| Formula | Symmetry | Case | experiment | Method | Remark | Result |
|---|---|---|---|---|---|---|
| trigonal MoVTe2Se2 | P3m1 | - | - | rev-vdW-DF2 | - | lattice constant a 3.435 Å; lattice constant c 13.29 Å; density 6.850 g/cm³; mean distance to the nearest neighbour 2.585 Å; shortest distance from Mo to its first shell of neighbours 2.556 Å; longest distance from Mo to its first shell of neighbours 2.725 Å |
| NaCl-type SnSe | - | ε_biax = -2.4% in the (110) plane | - | DFT-PBE | - | energy relative to the unstrained cell 10.11 meV/atom; mean in-plane stress, positive in tension -2.500 GPa |
| tetragonal Fe2PtPd | I4/mmm | - | - | SevenNet-0 (machine-learned potential) | - | formation energy -0.2 eV/atom |
| tetragonal Pb2BiTaO6 | P4/mmm | - | - | DFT-PBEsol | - | density of states within about 0.2 eV of the Fermi level 0.167 states/eV per atom |
| orthorhombic YScInN3 | Imm2 | - | - | PET-OMat-S (machine-learned potential) | - | lowest optical phonon at the zone centre (negative if imaginary) 116.0 cm⁻¹ |
| Ga3AlPAs3 | R3m | +2% biaxial strain in the (0001) plane | - | PET-MAD-S 1.6+D3(BJ) (machine-learned potential) | - | energy relative to the unstrained cell 8.375 meV/atom; mean in-plane stress, positive in tension 3.003 GPa |
| rhombohedral IrCo3Si4 | R3 | ε_[0001] = +1%, uniaxial | - | GFN1-xTB (tight binding) | - | lowest optical phonon at the zone centre (negative if imaginary) 120.2 cm⁻¹ |
| K2TlIn | F-43m | -0.8% uniaxial strain along [110] | - | DFT-PBE | - | volume 34 Å³/atom |
| 1T'-TaTe2 | C2/m | -1.5% biaxial strain in the (001) plane | unstrained TaTe2 (C2/m): volume = 26.32 Å³/atom (diffraction) | rev-vdW-DF2 | - | volume 26 Å³/atom |
| BaAlSiH | P3m1 | +3% biaxial strain in the (10-10) plane | - | DFT-PBEsol | without LO-TO splitting | highest zone-center phonon 1213 cm-1 |
| rhombohedral GeBi2Te4 | R-3m | ε_biax = -3% in the (0001) plane | unstrained GeBi2Te4 (R-3m): volume = 29.61 Å³/atom (diffraction) | rVV10 | - | volume 33 Å³/atom |
| monoclinic Cs5RbBr6 | P2/m | - | - | PET-OMAD-S+D3(BJ) (machine-learned potential) | - | volume 35 Å³/atom |
| rocksalt GaN | Fm-3m | +1.6% strain along [111], no Poisson relaxation | unstrained GaN (wurtzite, P63mc): electron mass = 0.23 m_e (infrared spectroscopy) | DFT-r2SCAN | - | electron effective mass 0.24 m_e |
| LaYGa2O6 | R32 | - | - | DFT-PBE | - | electron effective mass 0.49 m_e |
| monoclinic ordered YSc0.5In0.5N2 | Cm | ε_biax = +1% in the (001) plane | - | DFT-PBEsol | doubtful | mean electronic relative permittivity 9.597; long-wavelength refractive index (mean over directions) 3.098 |
| cubic BaTiO3 | Pm-3m | lattice fixed to that of SrTiO3 | - | PET-OMAD-S+D3(BJ) (machine-learned potential) | - | lowest optical phonon at the zone centre (negative if imaginary) 155.7 cm⁻¹ |
| η-Cu2In | P63/mmc | on the lattice of Ni2In | - | PW91 | - | density of states within about 0.2 eV of the Fermi level 0.179 states/eV per atom |
| orthorhombic ordered Cd0.5Zn0.5F2 | Cmmm | at 9 GPa | - | GW (G0W0@PBE) | - | calculated smallest direct gap 6.207 eV |
| rhombohedral Ga4Al3N7 | R3m | - | - | rSCAN | - | hole mass (harmonic mean over directions) 0.725 m_e |
| orthorhombic Ta4NiAl11 | C222 | - | - | EAM (force field) | doubtful: it relaxed to a cell whose proportions differ from the given one's by over 8% | volume 18 Å³/atom |
| hexagonal InSe | P63/mmc | - | InSe (R3m): formation enthalpy = -118 kJ/mol (powder, 298 K, standard enthalpy from Barin's thermochemical tables) | DFT-PBEsol | - | formation energy -0.4 eV/atom |
| monoclinic VMoH | Cm | - | - | DFT-PBEsol | - | density 7.982 g/cm³; mean distance to the nearest neighbour 1.778 Å; lattice constant a 4.435 Å; lattice constant b 3.118 Å; lattice constant c 4.451 Å; β of the conventional cell 90.37 ° |
| orthorhombic ordered Zr0.75Hf0.25O2 | Amm2 | - | - | DFT-PBE | - | electron effective mass 0.80 m_e |
| tetragonal ScFeO3 | P4mm | - | ScFeO3 (R3c): ordered moment = 3.71 μB (for Fe, 5 K, neutron powder diffraction) | DFT-r2SCAN | not the ground state | largest spin moment on one atom 3.721 μB |
| BiSbTe3 | - | atomically thin sheet, both in-plane lattice constants changed by -3% | - | PBE+D3(BJ) | - | hole mass (harmonic mean over directions) 0.226 m_e |
| anti-CdCl2-type Cs2O | - | ε_biax = +1.2% in the (0001) plane | - | DFT-PBEsol | - | static dielectric constant 12 |
| SiC | P3m1 | - | SiC (R3m): volume = 10.36 Å³/atom (diffraction) | Tersoff (force field) | doubtful: it relaxed to a cell whose proportions differ from the given one's by over 8% | volume 11 Å³/atom |
| Ga7N3As3P | R3m | - | - | DFT-PBE | - | formation energy -0.1 eV/atom |
| trigonal HfGeSi2Se8 | P3m1 | - | - | MACE-MPA-0 (machine-learned potential) | - | lowest optical phonon at the zone centre (negative if imaginary) -64.69 cm⁻¹ |
| trigonal Ge2Ga2O5 | P-3m1 | - | - | rev-vdW-DF2 | - | electron effective mass 0.96 m_e |
| trigonal ZnGe2ZrO5 | P3m1 | - | - | rev-vdW-DF2 | doubtful: the gap is so narrow that the bands may be inverted | hole mass (harmonic mean over directions) 0.738 m_e |
| In5GaAl2N8 | Cm | -3.6% biaxial strain in the (001) plane | - | DFT-r2SCAN | - | lattice constant a 21.84 Å; lattice constant b 3.251 Å; lattice constant c 6.050 Å; density 6.443 g/cm³; mean distance to the nearest neighbour 1.977 Å; shortest distance from In to its first shell of neighbours 2.078 Å |